First-principles data

At the HSE level, SrCaSi in Pnma shows a net magnetic moment of 0.00 μB per atom.
At the r2SCAN+rVV10 level, Eu3In in P63/mmc shows a computed band gap of 0.00 eV.
At the HSE level, PbSn(BO3)2 in R-3 shows a net magnetic moment of 0.00 μB per atom.
According to r²SCAN, Hf3CN2 in Immm has a density of 13.38 g/cm³ and a states at Fermi level of 0.249 per eV per atom.
At the r²SCAN level, PbGe2O6 in P-31m shows a bulk modulus of 189 GPa.
At the HSE level, NaAg3Ta12O32 in P222 shows a computed band gap of 3.79 eV.
According to r²SCAN, Ba2InSbO6 in P-3m1 (ISPIN = 1) has a formation energy of -2.38 eV per atom.
At the r²SCAN level, Li4Pd3Ga in Immm shows a bulk modulus of 66 GPa.
At the r²SCAN level, GdNi in Cmcm shows a density of 8.81 g/cm³, an energy above competing phases of -26 meV/atom, a cohesive energy of 4.65 eV/atom and a states at Fermi level of 0.69 per eV per atom. Experimentally, it has a density of 8.705 g/cm³ (CrB type, polycrystal).
At the G0W0 from r2SCAN (with r2SCAN's spin-orbit coupling added) level, NaLaPdO3 in C2/m shows a computed least direct gap by G0W0 with spin-orbit coupling of 2.52 eV and a computed excess of the least direct gap over the band gap by G0W0 with spin-orbit coupling of 0.33 eV.
At the the study of a defect (r2SCAN, against HSE06's band edges, with one trapped carrier's self-interaction removed) level, Na on Sr's site in Sr2HfO4 in P42/ncm shows a defect's formation energy in mid-gap, under the growth that favours it of -0.09 eV.
According to HSE, SiPN3 in P21 has a computed least direct gap of 5.95 eV.
According to r²SCAN, the (411) surface plane of Lu3Sb5O12 in I-43m (remark: perhaps lowered by a distortion) has a surface energy of 0.94 J/m².
At the r²SCAN level, the (10-11) surface of Ti6Ga2C in P-3m1 shows a work function of 3.67 eV.
According to HSE06+D3, AlB31N32 in Imm2 has a computed band gap of 5.50 eV.
According to HSE06 with spin-orbit coupling where it matters, at 300 K, B1 barium telluride has a density-of-states mass of the holes in HSE06 of 0.86 mₑ.
According to r2SCAN+rVV10, K2Sn2S3 in P2_1/c has a volume of 28.6 Å³ per atom.
At the r²SCAN level, the (01-18) surface plane of HfTaC2 in R-3m shows a surface energy of 1.75 J/m².
At the r²SCAN level, Bi4P3Te in Pm shows a volume of 28.5 Å³ per atom.
At the r2SCAN+rVV10 level, Gd4C2I5 in C2/m (remark: the magnetic order is undecided) shows a largest atomic moment of 7.03 μB, a magnetisation of 0.00 T, a size of the spin polarisation at Fermi level of 0.00 % and a lead of parallel spins over the best other order of -18 meV per magnetic atom.
According to r²SCAN, ordered Rb0.25Na0.75Li3GeO4 in I4/m has a shear modulus of 36 GPa and a Young's modulus of 93 GPa.
According to r2SCAN+U, Ba2CoO4 in P21/c has a bulk modulus of 65 GPa.
According to r²SCAN, LaMgGa in P-62m has a volume of 25.6 Å³ per atom. When it is measured, the volume is 25.56 Å³/atom (diffraction).
At the r²SCAN level, K2NiF4-type calcium orthogermanate shows a computed band gap of 4.03 eV.